Simulation summary

Formula, Symmetry, lab value, Functional, Remark, Result
strontium zirconium selenide, "Pnma, #62", -, HSE, -, computed lowest direct bandgap 0.75 eV; computed SOC-corrected band gap 0.71 eV
Rb3K3HgBr8 (rubidium potassium mercury bromide), "R-3m, #166", -, HSE, -, computed lowest direct bandgap 3.43 eV; computed SOC-corrected band gap 3.36 eV; computed spin-orbit-corrected direct band-gap energy 3.39 eV
C6H5F3N2OS, Pnma, -, HSE, -, computed lowest direct bandgap 3.80 eV; computed SOC-corrected band gap 3.80 eV
Cu2Ga2TeSe3, "C2, #5", -, HSE, -, computed lowest direct bandgap 1.29 eV; computed SOC-corrected band gap 1.19 eV; computed spin-orbit-corrected direct band-gap energy 1.19 eV
Rb4PdO2, R-3m, -, HSE, -, computed lowest direct bandgap 2.38 eV; computed SOC-corrected band gap 2.25 eV
LuN, Fm-3m, smallest direct gap 1.55 eV (optical absorption edge), r²SCAN, -, computed lowest direct bandgap 0.89 eV
C22H28N4O6, "P-1, #2", -, HSE, -, computed lowest direct bandgap 4.49 eV; computed SOC-corrected band gap 4.49 eV
TmP5, P21/m, -, r²SCAN, 4f levels left out, computed lowest direct bandgap 0.94 eV